{"formula": "TlSe-type thallium indium ditelluride", "xc": "HSE06", "atomic volume [Å³/atom]": 33.9, "measured": "volume 32.28 Å³/atom (diffraction)"}
{"formula": "Na2Ti6O13 (sodium hexatitanate)", "sg": "C2/m", "xc": "BLYP", "atomic volume [Å³/atom]": 12.8, "measured": "volume 12.20 Å³/atom (diffraction)"}
{"formula": "AlH3", "sg": "R-3c", "xc": "OFR2", "atomic volume [Å³/atom]": 8.2, "measured": "AlH3 (Pnnm): volume 9.52 Å³/atom (293 K, diffraction)"}
{"formula": "chlorargyrite (silver chloride)", "xc": "BEEF-vdW", "atomic volume [Å³/atom]": 23.2, "measured": "volume 21.33 Å³/atom (diffraction)"}
{"formula": "naquite (iron monosilicide)", "xc": "PET-OMATPES (a learned potential that was trained on r2SCAN), at its own relaxed structure and not DFT's", "atomic volume [Å³/atom]": 10.7}
{"formula": "D88 Si3Zr5", "xc": "revPBE", "atomic volume [Å³/atom]": 19.6, "measured": "volume 18.71 Å³/atom (diffraction)"}
{"formula": "tellurium-I", "xc": "HSEsol", "atomic volume [Å³/atom]": 33.5, "measured": "volume 34.00 Å³/atom (diffraction)"}
{"formula": "β′-CuZn", "xc": "RPBE", "atomic volume [Å³/atom]": 13.5, "measured": "volume 12.77 Å³/atom (diffraction)"}
{"formula": "Ba2InSmTe5", "sg": "Cmc21", "xc": "r2SCAN+D4", "atomic volume [Å³/atom]": 37.0, "measured": "volume 35.76 Å³/atom (153 K, diffraction)"}
{"formula": "calomel (mercurous chloride)", "xc": "revPBE+D3", "atomic volume [Å³/atom]": 27.6, "measured": "volume 27.35 Å³/atom (diffraction)"}
{"formula": "InCl3", "sg": "C2/m", "xc": "r2SCANh", "atomic volume [Å³/atom]": 28.0}
{"formula": "ferruccite (NaBF4)", "sg": "Cmcm", "xc": "r2SCAN+D4", "atomic volume [Å³/atom]": 11.5, "measured": "volume 12.11 Å³/atom (diffraction)"}
{"formula": "Pb4(BO3)2(SO4)", "sg": "P21/c", "xc": "B3LYP", "atomic volume [Å³/atom]": 15.8, "measured": "volume 14.55 Å³/atom (294 K, diffraction)"}
{"formula": "bcc tungsten", "xc": "HSEsol", "atomic volume [Å³/atom]": 15.6, "measured": "volume 15.85 Å³/atom (298 K, diffraction)"}
{"formula": "inverse spinel magnesium indium sulfide", "sg": "Imma", "xc": "MS2", "atomic volume [Å³/atom]": 22.1, "measured": "MgIn2S4 (Fd-3m): volume 21.80 Å³/atom (diffraction)"}
{"formula": "C2GeTi3", "sg": "P63/mmc", "xc": "PBEsol", "atomic volume [Å³/atom]": 12.0}
{"formula": "RhSn2", "sg": "I4/mcm", "xc": "PET-OMATPES (a learned potential that was trained on r2SCAN), at its own relaxed structure and not DFT's", "atomic volume [Å³/atom]": 19.7, "measured": "volume 19.25 Å³/atom (diffraction)"}
{"formula": "delafossite CrO2Pd", "xc": "SCAN", "atomic volume [Å³/atom]": 11.1}
{"formula": "rock-salt strontium sulfide", "sg": "Fm-3m", "xc": "revPBE+D3", "atomic volume [Å³/atom]": 26.7, "measured": "volume 27.26 Å³/atom (diffraction)"}
{"formula": "RbTiO(AsO4) (rubidium titanyl arsenate)", "sg": "Pna21", "xc": "LDA", "atomic volume [Å³/atom]": 14.3, "measured": "volume 14.90 Å³/atom (295 K, diffraction)"}
{"formula": "CuAl2-type iron digermanide", "xc": "r2SCAN+rVV10", "atomic volume [Å³/atom]": 14.1}
{"formula": "BLi2Pd3", "sg": "P4332", "xc": "PBE", "atomic volume [Å³/atom]": 13.2, "measured": "volume 12.83 Å³/atom (diffraction)"}
{"formula": "CsSnI3 (cesium tin iodide)", "sg": "Pnma", "xc": "rVV10", "remark": "it relaxed far from the starting structure", "atomic volume [Å³/atom]": 46.3, "measured": "volume 43.59 Å³/atom (300 K, diffraction)"}
{"formula": "orthorhombic perovskite terbium scandate", "xc": "AM05", "atomic volume [Å³/atom]": 12.2, "measured": "volume 12.39 Å³/atom (diffraction)"}
{"formula": "chalcopyrite AgGaSe2", "sg": "I-42d", "xc": "vdW-DF-cx", "atomic volume [Å³/atom]": 24.6, "measured": "volume 24.42 Å³/atom (diffraction)"}
{"formula": "K2Cd(CN)4", "sg": "Fd-3m", "xc": "vdW-DF2", "atomic volume [Å³/atom]": 25.0, "measured": "volume 24.06 Å³/atom (diffraction)"}
{"formula": "B2 GaNi", "xc": "PET-OMat (a learned potential that was trained on PBE), at its own relaxed structure and not DFT's", "atomic volume [Å³/atom]": 12.3, "measured": "volume 12.02 Å³/atom (diffraction)"}
{"formula": "LaIr2", "sg": "Fd-3m", "xc": "optB86b-vdW", "atomic volume [Å³/atom]": 18.9, "measured": "volume 18.92 Å³/atom (diffraction)"}
{"formula": "CsCdAuS2", "sg": "Cmme", "xc": "rVV10", "atomic volume [Å³/atom]": 28.7, "measured": "volume 27.93 Å³/atom (diffraction)"}
{"formula": "Na2B8O13 (disodium octaborate)", "sg": "P21/c", "xc": "revPBE+D3", "atomic volume [Å³/atom]": 10.7, "measured": "volume 10.47 Å³/atom (diffraction)"}
{"formula": "2H-aluminum nitride", "xc": "r2SCAN+D4", "atomic volume [Å³/atom]": 10.3, "measured": "volume 10.43 Å³/atom (diffraction)"}
{"formula": "rhombohedral cesium germanium iodide", "xc": "revPBE", "remark": "it relaxed far from the starting structure", "atomic volume [Å³/atom]": 57.4, "measured": "volume 42.79 Å³/atom (293 K, diffraction)"}